GGA-PBEsol run on Co5AlSi2 (Immm) finished: average volume per atom = 11 A^3/atom
r2SCAN+U run on PbLa2ThW4O14 (C2/m) finished: average volume per atom = 14 A^3/atom
r²SCAN run on MgMn4Ge3 (Cmmm) finished: average volume per atom = 16 A^3/atom
r²SCAN run on strontium titanium indium silicide (SrTiInSi2) (P2_1/m) finished: average volume per atom = 22 A^3/atom
r²SCAN run on lithium calcium phosphide (LiCaP) (P4/nmm) finished: average volume per atom = 19 A^3/atom
r²SCAN run on Ca2La6YNi3N9 (C2/m) finished: average volume per atom = 17 A^3/atom
r²SCAN run on zinc hafnium nitride (Zn4HfN4) (P1) finished: average volume per atom = 12 A^3/atom
r2SCAN+rVV10 run on manganese platinum telluride (Mn2PtTe) (I4/mmm) finished: average volume per atom = 20 A^3/atom
r²SCAN run on strontium zirconium selenide (Sr2ZrSe4) (Pbcn) finished: average volume per atom = 28 A^3/atom
r2SCAN+U run on gold hafnium titanium oxide (AuHfTiO5) (Pmmn) finished: average volume per atom = 12 A^3/atom
r²SCAN run on intermetallic Ti5Co2Pd13 (C2/m) finished: average volume per atom = 14 A^3/atom
r2SCAN+rVV10 run on indium ruthenium oxide (InRuO3) (Pnma) finished: average volume per atom = 11 A^3/atom
r²SCAN run on intermetallic Y5Pt2Bi (I4/mcm) finished: average volume per atom = 26 A^3/atom
r2SCAN+rVV10 run on Sc4As2S3 (I4/mmm) finished: average volume per atom = 21 A^3/atom
r2SCAN+U run on MgTi3O4 (Pm-3m) finished: average volume per atom = 10 A^3/atom
r2SCAN+U run on copper gallium oxide (Cu3GaO3) (Amm2), NM calculation finished: average volume per atom = 11 A^3/atom
r²SCAN run on lanthanum copper indium oxide (LaCu2InO5) (Pc) finished: average volume per atom = 13 A^3/atom
r²SCAN run on intermetallic MoCu3 (Pbcm) finished: average volume per atom = 13 A^3/atom
r2SCAN+U+rVV10 run on NiPd2O5 (P-1) finished: average volume per atom = 11 A^3/atom
r²SCAN run on vanadium chromium germanide (VCrGe2) (P2_1/c), NM calculation finished: average volume per atom = 14 A^3/atom
r2SCAN+rVV10 run on cubic cobalt diselenide finished: average volume per atom = 17 A^3/atom [lab value: volume = 16.76 Å³/atom (diffraction)]
r²SCAN run on hafnium silicide (HfSi6) (Cmcm) finished: average volume per atom = 19 A^3/atom
r2SCAN+rVV10 run on iridium tantalum oxide (IrTaO5) (P2/c) finished: average volume per atom = 11 A^3/atom
r2SCAN+U run on Ba2Sr6Ti5Re3O24 (Cmm2) finished: average volume per atom = 12 A^3/atom